1. HgGaAlTe4 (space group I-4): r²SCAN+rVV10 E_f -0.40 eV/atom
2. rhombohedral rubidium zinc fluoride Rb3Zn2F7 (space group R3m): r2SCAN E_f -2.68 eV/atom
3. tetragonal CeTi2Si2C (space group P4/mmm): PBE net magnetization 0.00 Bohr magnetons per atom
4. tetragonal lithium oxide Li2O2 (space group P42/mnm): r2SCAN density ρ 1.98 g/cm3, energy relative to competing phases 46 meV/atom, cohesive energy E_c 3.69 eV/atom; vs measured: Li2O2 (hexagonal, P63/mmc): density 2.36 g/cm³
5. orthorhombic mercury selenide HgSe (space group Cmcm): optB86b-vdW calculated VBM–CBM gap 1.04 eV; vs measured: HgSe (F-43m): band gap 0.0 eV (zero-gap material)
6. hexagonal iridium platinum boride Ir3PtB4 (space group P63/mmc): r2SCAN E_f -0.13 eV/atom
7. cubic GeTe (space group P-43m): r²SCAN+D4 E_f -0.01 eV/atom; vs measured: GeTe (R3m): formation enthalpy -49.5 kJ/mol (powder, 298 K)
8. rhombohedral lithium barium chloride LiBaCl3 (space group R-3c): PBE0 average volume per atom 24.0 A^3/atom
9. tetragonal Sm3MnPO3Te (space group P4/nmm): r2SCAN density ρ 6.97 g/cm3, energy relative to competing phases -44 meV/atom
10. SrGeOsO6 (space group P312): r2SCAN average volume per atom 13.4 A^3/atom
11. monoclinic yttrium gold silicide Y2Au3Si (space group Cm): r2SCAN E_f -0.90 eV/atom
12. tetragonal rubidium niobium oxide RbNbO3 (space group P4mm): r²SCAN+U average volume per atom 16.2 A^3/atom; vs measured: RbNbO3 (P-1): volume 17.24 Å³/atom (diffraction)
13. hexagonal intermetallic Gd5Pb3 (space group P63/mcm): r2SCAN net magnetization 4.76 Bohr magnetons per atom
14. tetragonal vanadium antimonide V5Sb4 (space group I4/m), spin-restricted: r2SCAN E_f -0.17 eV/atom
15. orthorhombic magnesium beryllium hydride MgBe2H6 (space group C222): HSE06 net magnetization 0.00 Bohr magnetons per atom
16. trigonal Ni2TeO6 (space group P312): r2SCAN net magnetization 0.00 Bohr magnetons per atom
17. rhombohedral yttrium indium selenide YInSe2 (space group R-3m): r2SCAN optical dielectric constant calculated with r2SCAN 8.51
18. orthorhombic titanium phosphide TiP2 (space group Pnma): a learned potential, quasi-harmonic to first order, on a structure that the potential relaxed and DFT didn't α_c (300 K, MLIP) 9.4 ppm/K
19. hexagonal rubidium cadmium antimonide RbCdSb (space group P63/mmc): DD-RSH-CAM with spin-orbit coupling calculated smallest vertical gap relative to the band gap E_g, both from DD-RSH-CAM 0.00 eV
20. Ba2TeSe3 (space group P21): r²SCAN+rVV10 density ρ 5.09 g/cm3, cohesive energy E_c 4.08 eV/atom
21. tetragonal ordered K0.5Na2.5Bi (space group P4/mmm), compare: mixture: BEEF-vdW (remark: relaxed again to a volume 8% larger than its try's) formation energy calculated with the BEEF-vdW functional -0.374 eV/atom, standard deviation σ_BEEF of the formation energy E_f 0.120 eV/atom, ensemble spread of the energy of decomposition into competing phases 9 meV/atom, ensemble fraction with E < E(competing-phase mixture) 15 %
22. tetragonal chromium rhenium oxide CrRe2O6 (space group P42/mnm): r2SCAN maximum magnetic moment on an individual atom 2.23 Bohr magnetons, magnetisation μ_0M 0.00 T, absolute spin polarisation at the Fermi level 0.0 %, energy gain of the FM state over the most stable alternative spin configuration -60 meV per magnetic atom
23. trigonal cesium titanium vanadium chloride Cs2TiVCl6 (space group P-3m1): r²SCAN+rVV10 density ρ 3.58 g/cm3, cohesive energy E_c 4.05 eV/atom
24. tetragonal manganese titanium nitride MnTiN2 (space group P4/mmm): r2SCAN average volume per atom 9.4 A^3/atom
25. monoclinic intermetallic CsSn (space group C2/c): HSE06 calculated VBM–CBM gap 1.49 eV
26. BaSb2N4 (space group P21): r²SCAN+rVV10 E_f -0.04 eV/atom
27. Mg2ThI6 (space group P3m1): r²SCAN+rVV10 density ρ 5.48 g/cm3, energy relative to competing phases 4 meV/atom, cohesive energy E_c 3.30 eV/atom
28. monoclinic yttrium telluride Y2Te3 (space group P21/m): r²SCAN+rVV10 density ρ 5.38 g/cm3, cohesive energy E_c 4.86 eV/atom
29. hexagonal hafnium cobalt silicide Hf2Co3Si (space group P63/mmc): r2SCAN net magnetization 0.00 Bohr magnetons per atom
30. Tb3Os (space group I-42m), no spin: r2SCAN density ρ 10.69 g/cm3, density of states at the Fermi energy 0.914 per eV per atom
31. orthorhombic sodium yttrium copper selenide Na3YCu2Se4 (space group Pmma): HSE06 average volume per atom 21.5 A^3/atom
32. trigonal CuSbSe2 (space group P-3m1): HSE06 calculated VBM–CBM gap 0.36 eV; vs measured: CuSbSe2 (Pnma): band gap 1.09 eV